{"formula": "CoWP", "sg": "Pnma", "case": "+0.5% uniaxial strain along [010]", "xc": "PBEsol", "electronic density of states near the Fermi level (within about 0.4 eV) [states/eV per atom]": 0.613, "strain energy per atom [meV per atom]": 0.209, "axial stress under uniaxial loading (tensile positive) [GPa]": 1.284}
{"formula": "YPbPS", "sg": "P4/mmm, No. 123", "case": "-1.5% biaxial strain in the (001) plane", "xc": "r²SCAN+rVV10", "atomic volume [A^3/atom]": 23.6}
{"formula": "In6AlP5As2", "sg": "R3m, No. 160", "case": "+1.5% biaxial strain in the (0001) plane", "xc": "PBEsol", "remark": "doubtful: the gap is so narrow that the bands may be inverted", "directionally averaged hole effective mass (harmonic mean) [m_0]": 0.085}
{"formula": "Mn2PI", "sg": "P3m1, No. 156", "xc": "LDA (VWN)", "theoretical band gap [eV]": 0.00}
{"formula": "tantalum monoarsenide (TaAs)", "sg": "F-43m, No. 216", "xc": "PBEsol", "electronic density of states near the Fermi level (within about 0.2 eV) [states/eV per atom]": 1.125, "mean Fermi velocity ⟨v_F⟩ [10⁵ m/s]": 2.904, "energy relative to the I41md phase [meV per atom]": 1183}
{"formula": "TaNbAs2P2", "sg": "Cm", "case": "+1% uniaxial strain along [001]", "xc": "rev-vdW-DF2", "theoretical band gap [eV]": 0.00}
{"formula": "HfTiVN3", "sg": "I4mm, No. 107", "xc": "LAK", "remark": "doubtful: it includes the strain energy of another functional's geometry", "ΔH_f [eV/atom]": -1.55}
{"formula": "NaMoS3", "sg": "Pm-3m, No. 221", "case": "at 3 GPa", "xc": "MACE-MPA-0 (machine-learned potential)", "lowest optical phonon frequency at Γ (imaginary shown as negative) [cm⁻¹]": -149.9}
{"formula": "GaAlAsSb", "sg": "P3m1, No. 156", "case": "+2% biaxial strain in the (0001) plane", "xc": "LDA", "strain energy per atom [meV per atom]": 8.864, "avg. in-plane stress (+ = tension) [GPa]": 2.772}
{"formula": "BAlAsSb", "sg": "P3m1, No. 156", "xc": "HSE06", "theoretical minimum direct band gap [eV]": 1.542}
{"formula": "SiTi", "sg": "Fm-3m, No. 225", "xc": "PBE", "D(E_F) [states/eV per atom]": 0.281, "mean Fermi velocity ⟨v_F⟩ [10⁵ m/s]": 3.254}
{"formula": "LiCaN", "sg": "Pnma, No. 62", "xc": "PBEsol", "remark": "without LO-TO splitting", "top zone-centre optical mode [cm⁻¹]": 626}
{"formula": "indium oxide fluoride (InOF)", "sg": "Fddd, No. 70", "xc": "PBEsol", "distance from fluorine to the furthest atom in its first coordination sphere [Å]": 2.137}
{"formula": "Co3Pd3Sb2", "sg": "P4mm", "xc": "LDA", "ΔH_f [eV/atom]": -0.16}
{"formula": "MoReSTe3", "sg": "P3m1", "xc": "PBE+D3(BJ)", "atomic volume [A^3/atom]": 21.6}
{"formula": "ZrMoS5", "sg": "I4mm", "xc": "PBEsol", "atomic volume [A^3/atom]": 34.6}
{"formula": "Ca3Ir2CrO9", "sg": "Cmcm, No. 63", "xc": "PBE+U", "a-axis length [Å]": 5.600, "length of lattice vector b [Å]": 9.355, "c [Å]": 13.79}
{"formula": "TiTaNbRu3", "sg": "Pmm2", "case": "-2.25% biaxial strain in the (001) plane, other dimensions held", "xc": "PBEsol", "theoretical band gap [eV]": 0.00}
{"formula": "HfMo2N3", "sg": "P-6m2, No. 187", "case": "+3% biaxial strain in the (10-10) plane, other dimensions held", "xc": "PET-OMat-S (machine-learned potential)", "strain energy per atom [meV per atom]": 43.70, "avg. in-plane stress (+ = tension) [GPa]": 20.48}
{"formula": "TiReS3Te", "sg": "P3m1, No. 156", "xc": "vdW-DF-C09", "electronic density of states near the Fermi level (within about 0.2 eV) [states/eV per atom]": 0.800}
{"formula": "BaSrSn2Se6", "sg": "Imm2, No. 44", "xc": "PBEsol", "lowest optical phonon frequency at Γ (imaginary shown as negative) [cm⁻¹]": -60.95}
{"formula": "Pb2SnS2Te", "sg": "Imm2, No. 44", "xc": "PBE", "remark": "doubtful: the gap is so narrow that the bands may be crossed or inverted", "theoretical band gap [eV]": 0.04}
{"formula": "Ta2TiC3", "sg": "P-3m1, No. 164", "case": "-1.2% uniaxial strain along [0001]", "xc": "CHGNet 0.3.0 (machine-learned potential)", "strain energy per atom [meV per atom]": 0.909, "axial stress under uniaxial loading (tensile positive) [GPa]": -2.132}
{"formula": "Ru6Ge2Si", "sg": "P-6", "case": "-1% biaxial strain in the (0001) plane", "xc": "LDA", "electronic density of states near the Fermi level (within about 0.2 eV) [states/eV per atom]": 0.814, "strain energy per atom [meV per atom]": 3.839, "avg. in-plane stress (+ = tension) [GPa]": -4.486}
{"formula": "Ni6GaAl", "sg": "P4/mmm", "case": "at 1.5 GPa", "xc": "PBEsol", "ΔV/V_0 [%]": -0.710}
{"formula": "HfSi3O8", "sg": "Cmmm", "xc": "PBEsol", "theoretical minimum direct band gap [eV]": 3.222}
{"formula": "cubic strontium zirconium trioxide", "xc": "PBE", "bulk modulus [GPa]": 153, "lab value": "SrZrO3 (Pnma): bulk modulus = 157 GPa (powder, quoted from McKnight et al. and Knight and Bull)"}
{"formula": "WVC2", "sg": "Pmm2", "xc": "TPSS", "electronic density of states near the Fermi level (within about 0.2 eV) [states/eV per atom]": 0.730, "mean Fermi velocity ⟨v_F⟩ [10⁵ m/s]": 3.011}
{"formula": "ScYAl2O6", "sg": "P4/mmm, No. 123", "xc": "r²SCAN+rVV10", "directionally averaged hole effective mass (harmonic mean) [m_0]": 0.714}
{"formula": "Ba3Cr2TeO9", "sg": "P6_3mc, No. 186", "xc": "r²SCAN", "largest local spin magnetic moment μ_spin [μ_B]": 2.770}
{"formula": "HfTiB2", "sg": "Pmc21", "case": "+2% uniaxial strain along [100]", "xc": "PBEsol", "distance from boron to the furthest atom in its first coordination sphere [Å]": 1.867, "mean ε_trans [%]": -0.320}
{"formula": "willemite-II trisilicon tetranitride", "xc": "rSCAN", "theoretical band gap [eV]": 4.68, "lab value": "Si3N4 (amorphous): band gap = 5.0 eV (approximate value)"}